Calculated properties

According to PBEsol, LaScO3 (space group P21/m) has a volume of 16 Å³/atom. In the lab, LaScO3 (Pnma) shows a volume of 13.31 Å³/atom (diffraction).
At the r²SCAN level, a sheet of W2MoS4Se2 shows an electron effective mass of 0.39 m_e.
At the rSCAN level, CdO (space group Fm-3m) (remark: doubtful: it includes the strain energy of another functional's geometry) shows a formation energy of -1.3 eV/atom. In experiments on it, the formation enthalpy is -61 kcal/mol (NaCl structure).
According to r²SCAN, a neutral N vacancy defect in WC-type NbN (space group P-6m2) (36-atom cell) has a density of states within about 0.4 eV of the Fermi level of 0.182 states/eV per atom.
At the r²SCAN level, double perovskite Ba2CaMoO6 shows a lattice constant a of 8.403 Å, a density of 5.673 g/cm³, a mean distance to the nearest neighbour of 2.168 Å and a shortest distance between two atoms of 1.922 Å. As measured, Ba2CaMoO6 (Fm-3m) has a = 8.38 Å (diffraction).
According to PBE+D3(BJ), a nanosheet of YCBr (space group C2/m) (2 layers) has a mean distance to the nearest neighbour of 2.173 Å, a height between the outermost atoms of 16.54 Å and a mean spacing of the layers of 9.834 Å.
According to PBE, Ag incorporated on the Pd sublattice in cubic Laves phase SrPd2 (space group Fd-3m) (1 in 16) has a density of states within about 0.4 eV of the Fermi level of 0.440 states/eV per atom.
At the r²SCAN+D3(BJ)-ATM level, the (110) surface of chalcopyrite AgInSe2 (space group I-42d) (10.7 Å film) shows a surface energy of 0.4 J/m2.
At the r²SCAN+D3(BJ) level, neutral antisite Zr on the Ti sublattice (site 1 of 2) in ordered Zr0.4Ti0.6N (space group R-3m) (40-atom cell) shows a density of states within about 0.4 eV of the Fermi level of 0.366 states/eV per atom.
According to PET-OMat-S+D3(BJ) (machine-learned potential), ordered In0.2Ga0.4Al0.4P (space group R3m) has a lowest optical phonon at the zone centre (negative if imaginary) of 45.75 cm⁻¹.
According to r²SCAN, Sn incorporated on the Sb sublattice (7-fold site) in Ir3Ge7-type Mo3Sb7 (3.57% Sn) has a density of states within about 0.4 eV of the Fermi level of 0.790 states/eV per atom.
According to PBEsol, As substituting for O (site 4 of 6) in La3YO6 (space group P3m1) (1 in 18) has a lattice constant a of 3.933 Å, a lattice constant c of 12.23 Å, a mean distance from the doped site to its 4 nearest neighbours of 2.818 Å and a change in volume per atom of 6.903 %.
According to r²SCAN, CaSb2 (space group P21/m) has a density of states within about 0.4 eV of the Fermi level of 0.255 states/eV per atom.
According to PBEsol, a neutral Ti-on-Pd antisite (next to 2 Pd, 8 Si and 4 W) in TiWPd2Si4 (space group P4/mmm) (32-atom cell) has a density of states within about 0.4 eV of the Fermi level of 0.590 states/eV per atom.
According to PBE, a nanosheet of C has a lattice constant a of 2.467 Å and a height between the outermost atoms of 0.000 Å.
According to PBE, neutral antisite Ga on the As sublattice (site 1 of 2) in Ga3P2As (space group Cm) (36-atom cell, from the pure elements) has a formation energy of 2.2 eV.
According to PBEsol, a (100)-cut slab of TaW (about 8 Å thick, with Ti for the outermost Ta) has a density of states within about 0.2 eV of the Fermi level of 1.161 states/eV per atom.
According to LDA, NiAl (space group R-3m) has a density of states within about 0.4 eV of the Fermi level of 0.493 states/eV per atom.
According to r²SCAN, the (010) surface of Al5GaSb6 (space group Cm) (6.6 Å film) has an ionization potential of 5.1 eV.
At the PBE+D3(BJ) level, a nanosheet of HfSnS2Se2 (space group P2/m) (3 layers) shows a cleavage energy of 0.4 J/m2.
At the PBE level, a (0001)-oriented surface of alpha-Ti (space group P63/mmc) (18.6 Å film) shows a work function of 4.4 eV. Experiment gives it a work function of 4.45 eV ((0001) face).
At the HSE06@PBE level, a sheet of BiSbS3 (space group P21/m) (2 layers) shows an electron affinity of 5.0 eV.
According to MACE-MPA-0 (machine-learned potential), a (110)-oriented surface of TiMoN (space group I41md) (5.9 Å film) has a surface energy of 2.4 J/m2.
According to SevenNet-l3i5 (machine-learned potential), a (110)-oriented surface of TiNbRu2 (space group Fm-3m) (4.4 Å film) has a surface energy of 1.8 J/m2.